Simulation summary

Crystal; Space group; System; Functional; Result; experiment
Sn2S3Se; C2/m, #12; -; HSE06+D3(BJ); calculated E_g^dir 1.594 eV; -
Ag2CdSnSe2Te2; C2, #5; -; DFT-HSE06; "calculated E_g^dir 0.688 eV; directionally averaged hole effective mass (harmonic mean) 0.220 mₑ"; -
LaLiCdAs2; P3m1; +1.5% biaxial strain in the (0001) plane, other dimensions held; DFT-HSE06; "calculated E_g^dir 1.459 eV; directionally averaged hole effective mass (harmonic mean) 0.228 mₑ; energy difference ΔE with respect to the unstrained lattice 4.698 meV per atom; half-trace of the in-plane stress tensor (compression negative) 2.026 GPa"; -
CsMg2Cd2As3; P-4m2, #115; -; v2-sregTM; calculated E_g^dir 1.053 eV; -
RbK4CuAs2; R-3m, #166; -; r2SCAN0; calculated E_g^dir 2.450 eV; -
K2SCl4I2; I4/mmm, #139; -; DFT-HSE06; calculated E_g^dir 2.115 eV; -
C5N4; R3c; -; rev-vdW-DF2; calculated E_g^dir 5.646 eV; -
chalcopyrite MgSiP2; I-42d; -; DFT-PBEsol; calculated E_g^dir 1.148 eV; band gap = 2.34 eV (chalcopyrite, UV-vis-NIR transmittance)
MgSc2GeO6; P-6m2; -; LDA+U; calculated E_g^dir 1.719 eV; -
Sn2As2Se5; P-3m1; +3% shear strain between [1-100] and [0001]; HSE03; calculated E_g^dir 0.528 eV; -
Lu2ScAlO6; C2/m, #12; +3% [010] uniaxial strain, lateral dimensions fixed; DFT-PBEsol; calculated E_g^dir 3.751 eV; -
C10H12P2O4; P-1, #2; under 2 GPa; HSEsol; calculated E_g^dir 4.385 eV; -
CdSc2O4; Fd-3m, #227; under 4 GPa; DFT-HSE06; calculated E_g^dir 4.579 eV; -
RuAsSe; P21; +1% biaxial strain in the (001) plane; DFT-HSE06; "calculated E_g^dir 1.915 eV; energy difference ΔE with respect to the unstrained lattice 3.745 meV per atom; half-trace of the in-plane stress tensor (compression negative) 3.550 GPa"; -
CrO2Cl2; P2_1, #4; -; HSE06+D3; calculated E_g^dir 3.708 eV; -
Be2Mg3Se2Te3; R3m; +2% biaxial strain in the (0001) plane, other dimensions held; B3LYP; calculated E_g^dir 2.751 eV; -
W3MoO12; I4mm, #107; -; evGW0@PBEsol; calculated E_g^dir 1.387 eV; -
TiGeO4; P2_1/c, #14; -; HSEsol; calculated E_g^dir 3.078 eV; -
BaYAgSe3; Cmcm, #63; +2% isotropic strain within the (001) plane; DFT-HSE06; calculated E_g^dir 2.427 eV; -
Cs3TaSe4; I-42m, #121; -; AM05; calculated E_g^dir 2.288 eV; -
AuTlCl4; C2/m, #12; -; SCAN; calculated E_g^dir 1.669 eV; -
Hf4SnS3Se7; P3m1; +0.8% uniaxial strain along [1-100]; PBE0; calculated E_g^dir 2.643 eV; -
ZrSnS4; Imm2, #44; lattice parameters set to ZrSnSe4 values; rev-vdW-DF2; calculated E_g^dir 1.280 eV; -
Zn4Sn3SiP8; C2; -; DFT-HSE06; calculated E_g^dir 2.081 eV; -